Simulation summary

## antiperovskite Sc3InN (Pm-3m, #221), -1% uniaxial strain parallel to [111]
DFT-PBEsol results
atomic volume: 17.1 Å³ per atom
expt.: unstrained Sc3InN (Pm-3m): volume = 17.60 Å³/atom (diffraction)

## LuNi2B2C (I4/mmm)
PET-MAD-S 1.6 (machine-learned potential) results
atomic volume: 10.4 Å³ per atom